Simulation summary

Compound & Symmetry & Case & measured & Functional & Remark & Result \\
\hline
HfNiSi & F-43m & - & - & DFT (PBEsol) & - & computed band gap 0.71 eV \\
Si5Ge3Sn2 & R3m & -2.4% uniaxial strain along [0001] & - & r2SCAN meta-GGA & - & mean transverse strain 0.451 % \\
TlMnF3 & Pm-3m & +2.25% uniaxial strain along [001] & unstrained TlMnF3 (cubic perovskite, Pm-3m): density 6.79 g/cm³ & r2SCAN meta-GGA & - & density 6.878 g/cm³; mean distance to the nearest neighbour 2.287 Å; shortest distance from Tl to its first shell of neighbours 2.971 Å; longest distance from Tl to its first shell of neighbours 3.015 Å; mean transverse strain -0.637 % \\
Sb2Te3 & - & sheet, -1.5% biaxial strain in its plane & - & HSE06 hybrid DFT & - & electron affinity 3.85 eV \\
CdS2Zn & P6_3mc & +2% equibiaxial strain in (10-10) & - & DFT-LDA & - & electron effective mass 0.14 m_e \\
BiCuO2 & R-3m & - & - & r2SCAN meta-GGA & doubtful & density of states within about 0.2 eV of the Fermi level 0.088 states/eV per atom \\
BrCl3Na4 & Pm-3m & +4.5% equibiaxial strain in (001) & - & r2SCAN+D3(BJ) & - & energy relative to the unstrained cell 21.31 meV/atom; mean in-plane stress, positive in tension 2.564 GPa \\
ZrBr4 & P2/c & +3% biaxial strain in the (001) plane & - & rev-vdW-DF2 & - & computed band gap 2.75 eV \\
CoNi2Si & Fm-3m & - & - & r2SCAN meta-GGA & doubtful & volume 10.7 Å³/atom \\
YAlN2 & R-3m & - & - & r2SCAN meta-GGA & without LO-TO splitting & highest zone-center phonon 644 cm-1 \\
RhCu3 & Cmmm & -1.5% biaxial strain in the (001) plane & - & DFT (PBE) & - & density of states within about 0.2 eV of the Fermi level 0.735 states/eV per atom; mean Fermi velocity 3.838 10⁵ m/s; energy relative to the unstrained cell 4.583 meV/atom \\
Sr2CaTi2O7 & I4mm & - & - & DFT (PBE) & - & formation energy -3.11 eV/atom \\
As3Ga2In & Imm2 & +0.5% equibiaxial strain in (010) & - & DFT (PBEsol) & - & lowest optical phonon at the zone centre (negative if imaginary) 57.60 cm⁻¹ \\
MnNi4Co5 & P3m1 & +3% uniaxial strain along [1-100] & - & DFT (PBEsol) & - & density of states within about 0.2 eV of the Fermi level 1.256 states/eV per atom; spin polarisation near the Fermi level -46.36 %; largest spin moment on one atom 1.729 μB; energy relative to the unstrained cell 8.363 meV/atom; uniaxial stress, positive in tension 8.395 GPa \\
MoSe2Te2W & P3m1 & uniaxially strained by -1.6% along [1-100] & - & GLLB-SC & - & computed smallest direct gap 1.426 eV \\
Cu2TlSe2O10 & C2/m & +1.5% biaxial strain in the (001) plane & - & SevenNet-0 (machine-learned potential) & doubtful: it relaxed to a cell whose proportions differ from the given one's by over 8% & volume 17.1 Å³/atom \\
In2PSb & P3m1 & P3m1 order with 25% unlike pairs & - & revPBE & - & computed band gap 0.00 eV \\
lonsdaleite (carbon) & P6_3/mmc & - & C (diamond, Fd-3m): bulk modulus 443 GPa & DFT (PBEsol) & - & bulk modulus 454 GPa \\
BiPTe2Th2 & P-4m2 & - & - & SevenNet-0 (machine-learned potential) & - & elastic constant C44 19.15 GPa; Poisson's ratio (Hill average) 0.363; longitudinal speed of sound in a polycrystal 3.284 km/s; transverse speed of sound in a polycrystal 1.524 km/s; elastic Debye temperature 166.7 K \\
CsCl-type AlPt & - & - & - & MEAM (force field) & - & energy relative to the P213 structure -202.1 meV/atom \\
AgCuS (silver copper sulfide) & P4/nmm & - & - & DFT (PBE) & doubtful & density of states within about 0.2 eV of the Fermi level 0.080 states/eV per atom \\
AsNb2P & Pc & - & - & DFT (PBEsol) & - & shortest distance from P to its first shell of neighbours 2.536 Å; longest distance from P to its first shell of neighbours 2.584 Å \\
HfSiTe & - & sheet, +2% biaxial strain in its plane & - & r2SCAN meta-GGA & - & lowest optical phonon at the zone centre (negative if imaginary) 57.79 cm⁻¹ \\
Cd2SSe & P-4m2 & on the lattice of Hg2SSe & - & DFT (PBEsol) & without LO-TO splitting & highest zone-center phonon 239 cm-1 \\
GeSSe & P3m1 & - & - & optB88-vdW & without LO-TO splitting & highest zone-center phonon 328 cm-1 \\
Hf3Co4Ni2Si6 & Fmmm & - & - & PET-OMat-S (machine-learned potential) & without LO-TO splitting & highest zone-center phonon 509 cm-1 \\
GeI2LaY & - & atomically thin sheet, -0.75% in-plane biaxial strain & - & r2SCAN meta-GGA & doubtful & ionization potential 5.01 eV \\
HgS3TeZn3 & Cm & uniaxially strained by +0.75% along [001] & - & MACE-MPA-0 (machine-learned potential) & - & energy relative to the unstrained cell 0.197 meV/atom; uniaxial stress, positive in tension 0.352 GPa \\
Si4Ti3Zr & Pm & +2.25% [001]/[010] shear strain & - & rSCAN & - & computed band gap 0.00 eV \\
ZnO (zinc oxide) & F-43m & - & ZnO (P63mc): volume 11.90 Å³/atom (293 K, diffraction) & DFT (PBEsol) & - & volume 11.8 Å³/atom \\
rhombohedral perovskite potassium niobate & - & (0001) biaxial strain, ε∥ = +1.6%, ε⊥ = 0 & - & WC & - & electron effective mass 1.34 m_e \\
CdHgSeTe & R3m & +1% equibiaxial strain in (0001) & - & Stillinger-Weber (force field) & - & lowest optical phonon at the zone centre (negative if imaginary) 52.03 cm⁻¹ \\